First-principles data

* RbZr8Cl8 (R-3m): r²SCAN+rVV10 volume 26.2 Å³ per atom
* TlLuZr2O6 (R-3): r²SCAN volume 18.6 Å³ per atom
* yttrium oxide fluoride (Pnma): r²SCAN volume 12.3 Å³ per atom; vs expt.: YOF (R-3m): volume 13.10 Å³/atom (diffraction)
* intermetallic Ti2CoBeAl2 (Cmcm): r²SCAN volume 13.5 Å³ per atom
* AgAu2NbTe4 (P-42m): r²SCAN+rVV10 volume 30.5 Å³ per atom
* Sr8Zn15SiP16 (P3m1): LAK volume 21.2 Å³ per atom
* Hf2Zr4Pb2SnC4 (P3m1): r²SCAN volume 17.3 Å³ per atom
* K3Sc8S12 (potassium scandium sulfide) (P2/m): r²SCAN volume 22.0 Å³ per atom
* Ti3SiN2 (P6_3/mmc): r²SCAN volume 11.3 Å³ per atom
* KTmZrSe4 (potassium thulium zirconium selenide) (P2_1/c): r²SCAN+rVV10 volume 26.3 Å³ per atom
* Mg2Sc2Zr6C3N7 (Pmmm): r²SCAN volume 12.0 Å³ per atom
* intermetallic PtCu8 (P-3m1): r²SCAN volume 12.0 Å³ per atom
* Sc2FeGe2 (scandium iron germanide) (C2/m): r²SCAN volume 17.5 Å³ per atom
* BiTa5N4 (bismuth tantalum nitride) (P-6m2): r²SCAN volume 13.4 Å³ per atom
* RbB5C7N4 (P3m1): r²SCAN volume 11.4 Å³ per atom
* V4ZnSi7 (C2/c): r²SCAN volume 12.7 Å³ per atom
* ZrW4Zn (P4/nmm): r²SCAN volume 16.9 Å³ per atom
* Ni5SiBi (I4/mmm): r²SCAN volume 12.6 Å³ per atom
* BaLa9Al2N8 (P4mm): r²SCAN volume 20.7 Å³ per atom
* MgRh2Si (magnesium rhodium silicide) (Fm-3m): r²SCAN+rVV10 volume 13.1 Å³ per atom
* TaVO5 (tantalum vanadium oxide) (P4/n): r²SCAN+U+rVV10 volume 12.6 Å³ per atom; vs expt.: TaVO5 (Pnma): volume 16.19 Å³/atom (diffraction)
* Pd5RhTe4 (P1): r²SCAN volume 21.3 Å³ per atom
* Hg3(HF)2(OH)3F3 (P2_1): r²SCAN+rVV10 volume 11.4 Å³ per atom
* Li2Ca6Mg3ZrS12 (Cm): r²SCAN+rVV10 volume 20.2 Å³ per atom